Cd-doped wurtzite ZnO with Cd on 33.3% of cation sites (stress-free, one quasi-random Zn32Cd16O48 cell) was studied in HSE06 (remark: not checked against measurements), where its unit-cell parameter a equals 3.371 Å and its c equals 5.381 Å.
dihafnium silicide in I4/mcm, No. 140 was studied in r2SCAN, where its a-axis lattice constant equals 6.5574 Å and its lattice constant c equals 5.1709 Å. As measured, it has a = 6.48, c = 5.21 Å (tetragonal).
Within r2SCAN+rVV10, polar orthorhombic (Pca21) Hf₀.₅Zr₀.₅O₂ with Sr on 3.12% of the cation sites and compensating vacancies on 1.56% of the O sites ((111) film at +2% biaxial strain, one quasi-random Zr16Hf15SrO63 cell) (remark: not checked against measurements) is found to have a unit-cell parameter a of 5.305 Å, a unit-cell edge b of 5.089 Å and a c of 5.119 Å.
Mg-doped wurtzite BeO with Mg on 41.7% of cation sites (stress-free, one quasi-random Be28Mg20O48 cell) was studied in LDA (remark: not checked against measurements), where its unit-cell parameter a equals 2.941 Å and its c equals 4.547 Å.
oxygen-doped wurtzite AlN (6.25% of the anion sites) with 2.08% compensating cation vacancies ((0001) film at -1% biaxial strain, Al47N45O3 cell) was studied in r2SCAN (remark: not checked against measurements), where its unit-cell parameter a equals 3.077 Å and its c equals 4.996 Å.
Within PBEsol, In-doped wurtzite GaN with In on 8.33% of cation sites ((0001) film at -2% biaxial strain, one quasi-random Ga44In4N48 cell) (remark: not checked against measurements) is found to have a unit-cell parameter a of 3.148 Å and a c of 5.283 Å.
Within r2SCAN, wurtzite Al0.67Sc0.33N with B on 16.7% of the cation sites ((0001) film at -1% biaxial strain, one quasi-random Al24Sc16B8N48 cell) (remark: not checked against measurements) is found to have a unit-cell parameter a of 3.189 Å and a c of 4.918 Å.
Within PBEsol, Pb-substituted rutile TiO₂ (12-f.u. supercell, 1 Pb_Ti, 1 oxygen vacancy) (lowest arrangement found, stress-free, space group Pm, the ideal rutile cell's axes a ≤ b) (remark: not checked against measurements; the rutile cell is partly reconstructed; the rutile cell can't hold a distortion that may lower it) is found to have a cell parameter a of 4.655 Å, a cell parameter along the b axis of 4.655 Å, a lattice constant c of 2.949 Å, a V per formula unit of 31.93 Å^3 and a maximum deviation of the cell angles from 90° of 1.9 degrees.
Within r2SCAN, Lu,Nb-codoped polar orthorhombic HfO₂ (Pca2₁) with 6.25% Lu and 6.25% Nb on the cation sites (stress-free, one quasi-random Hf28Lu2Nb2O64 cell) (remark: not checked against measurements) is found to have a unit-cell parameter a of 5.252 Å, a unit-cell edge b of 5.034 Å and a c of 5.065 Å.
yttrium-doped TiO₂ anatase with interstitial hydrogen (1 Y in place of Ti and 1 H_int in 8 formula units) (lowest arrangement found, stress-free, space group P1, the ideal anatase cell's axes a ≤ b) was studied in r2SCAN+rVV10 (remark: not checked against measurements), where its cell parameter a equals 3.770 Å, its cell parameter along the b axis equals 3.806 Å, its lattice constant c equals 10.080 Å, its V per formula unit equals 36.15 Å^3 and its maximum deviation of the cell angles from 90° equals 0.7 degrees.
Within LDA, BaTiO₃ perovskite (2 Y_Ba + 1 Ba vacancy per 8 f.u.) (lowest arrangement found, stress-free, space group P4mm, pseudocubic axes a ≤ b ≤ c) (remark: not checked against measurements; functionals give different forms of the perovskite cell) is found to have a cell parameter a of 3.833 Å, a cell parameter along the b axis of 3.833 Å, a lattice constant c of 4.096 Å, a V per formula unit of 60.18 Å^3 and a mean octahedron–anion–octahedron bond angle of 161.6 degrees.
Mg and Sn co-doped wurtzite GaN (4.17% and 4.17% of cation sites, respectively) (stress-free, one quasi-random Ga44Mg2Sn2N48 cell) was studied in r2SCAN (remark: not checked against measurements), where its unit-cell parameter a equals 3.204 Å and its c equals 5.210 Å.
Within LDA, planar-constrained hexagonal h-GaN with 25% of the cations replaced by Ca and 25% by Ti (stress-free, one quasi-random Ga24Ca12Ti12N48 cell) (remark: not checked against measurements) is found to have a unit-cell parameter a of 3.501 Å and a c of 4.508 Å.
Within r2SCAN+rVV10, the perovskite polymorph of BaTiO₃ ((001) film at +2% biaxial strain, space group Amm2, pseudocubic axes a ≤ b) (remark: not checked against measurements) is found to have a cell parameter a of 4.086 Å, a cell parameter along the b axis of 4.086 Å, a lattice constant c of 3.923 Å, a V per formula unit of 65.49 Å^3 and a mean octahedron–anion–octahedron bond angle of 170.9 degrees.
Within PBEsol, polar o-Hf₀.₅Zr₀.₅O₂ (Pca2_1) with a cation sublattice that is 12.5% W and 6.25% vacant, the vacancies compensating the W (stress-free, one quasi-random Zr14Hf12W4O64 cell) (remark: not checked against measurements; the polar phase is strongly distorted) is found to have a unit-cell parameter a of 5.402 Å, a unit-cell edge b of 4.982 Å and a c of 5.090 Å.
zb-AlN:Zn,Si with Zn on 12.5% and Si on 12.5% of cation sites (stress-free, one quasi-random Al36Zn6Si6N48 cell) was studied in LDA (remark: not checked against measurements), where its unit-cell parameter a equals 4.336 Å.
Lu-doped wurtzite GaN with Lu on 16.7% of cation sites ((0001) film at -2% biaxial strain, one quasi-random Ga40Lu8N48 cell) was studied in r2SCAN+rVV10 (remark: not checked against measurements), where its unit-cell parameter a equals 3.200 Å and its c equals 5.310 Å.
Within PBEsol, wurtzite Al0.67Sc0.33N with Lu on 8.33% of the cation sites (stress-free, one quasi-random Al28Sc16Lu4N48 cell) (remark: not checked against measurements) is found to have a unit-cell parameter a of 3.326 Å and a c of 4.973 Å.
TiOsP in P-62m was studied in r2SCAN, where its a-axis lattice constant equals 6.230 Å and its lattice constant c equals 3.704 Å. In the lab, TiOsP (P-62m) shows a = 6.285, c = 3.625 Å (powder X-ray diffraction).
Within r2SCAN+rVV10, layered hexagonal (held flat) GaN with Y on 33.3% of the cation sites (clamped to the wurtzite phase's (0001) plane at -1% biaxial strain, one quasi-random Ga32Y16N48 cell) (remark: not checked against measurements) is found to have a unit-cell parameter a of 3.364 Å and a c of 5.344 Å.
Within LDA, sphalerite-type AlN with B occupying 6.25% of the cation sublattice (stress-free, one quasi-random Al45B3N48 cell) (remark: not checked against measurements) is found to have a unit-cell parameter a of 4.297 Å.
Within r2SCAN+rVV10, Al-substituted rutile TiO₂ (8-f.u. supercell, 2 Al_Ti, 1 oxygen vacancy) (lowest arrangement found, (101) film strained 50% of the way to the lattice of RuO2, space group P1, the ideal rutile cell's axes) (remark: not checked against measurements) is found to have a cell parameter a of 4.550 Å, a cell parameter along the b axis of 4.501 Å, a lattice constant c of 2.957 Å, a V per formula unit of 30.27 Å^3 and a maximum deviation of the cell angles from 90° of 1.7 degrees.
layered hexagonal (held flat) AlN with Zn on 4.17% of the cation sites and Si on 4.17% of the cation sites (stress-free, one quasi-random Al44Zn2Si2N48 cell) was studied in PBEsol (remark: not checked against measurements), where its unit-cell parameter a equals 3.297 Å and its c equals 4.164 Å.
ZrAu₃ in Pmmn, No. 59 (with the a axis shorter than b) was studied in r2SCAN, where its a-axis lattice constant equals 4.8404 Å, its unit-cell edge length b equals 6.1386 Å and its lattice constant c equals 4.917 Å. Measurements on it find a = 4.802 Å (polycrystal, X-ray Rietveld refinement, on the paper's own axes).
Within LDA, orthorhombic Pca21 ZrO₂ in which Ge occupies 12.5% of the cation sites as a cluster of neighbouring dopants (stress-free, Zr28Ge4O64 cell) (remark: not checked against measurements) is found to have a unit-cell parameter a of 5.243 Å, a unit-cell edge b of 4.965 Å and a c of 5.000 Å.
Sr and Ti co-doped wurtzite AlN (12.5% and 12.5% of cation sites, respectively) (stress-free, one quasi-random Al36Sr6Ti6N48 cell) was studied in HSE06 (remark: not checked against measurements), where its unit-cell parameter a equals 3.239 Å and its c equals 5.117 Å.
the perovskite polymorph of PbTiO₃ ((001) film at 0% biaxial strain, space group Amm2, pseudocubic axes a ≤ b) was studied in PBEsol (remark: not checked against measurements), where its cell parameter a equals 3.991 Å, its cell parameter along the b axis equals 3.991 Å, its lattice constant c equals 3.882 Å, its V per formula unit equals 61.83 Å^3 and its mean octahedron–anion–octahedron bond angle equals 167.5 degrees.
cubic (zinc blende) Al₀.₇₅Sc₀.₂₅N with 4.17% cation substitution by Zn and 4.17% anion substitution by O (stress-free, one quasi-random Al34Sc12Zn2N46O2 cell) was studied in LDA (remark: not checked against measurements), where its unit-cell parameter a equals 4.462 Å.
polar orthorhombic (Pca21) Hf₀.₅Zr₀.₅O₂ with Sc on 6.25% of the cation sites and compensating vacancies on 1.56% of the O sites ((111) film at 0% biaxial strain, one quasi-random Hf15Zr15Sc2O63 cell) was studied in PBEsol (remark: not checked against measurements), where its unit-cell parameter a equals 5.229 Å, its unit-cell edge b equals 5.031 Å and its c equals 5.075 Å.
Ba,Mo-codoped polar orthorhombic HfO₂ (Pca2₁) with 6.25% Ba and 6.25% Mo on the cation sites (stress-free, one quasi-random Hf28Ba2Mo2O64 cell) was studied in r2SCAN (remark: not checked against measurements), where its unit-cell parameter a equals 5.332 Å, its unit-cell edge b equals 5.093 Å and its c equals 5.123 Å.
Within r2SCAN+rVV10, polar orthorhombic (Pca21) HfO2 ((001) film at +2% biaxial strain) (remark: not checked against measurements) is found to have a unit-cell parameter a of 5.336 Å, a unit-cell edge b of 5.119 Å and a c of 4.987 Å.
La,Nb-codoped polar orthorhombic ZrO₂ (Pca2₁) with 12.5% La and 12.5% Nb on the cation sites (stress-free, one quasi-random Zr24La4Nb4O64 cell) was studied in LDA (remark: not checked against measurements; the polar phase is strongly distorted), where its unit-cell parameter a equals 5.250 Å, its unit-cell edge b equals 5.075 Å and its c equals 5.108 Å.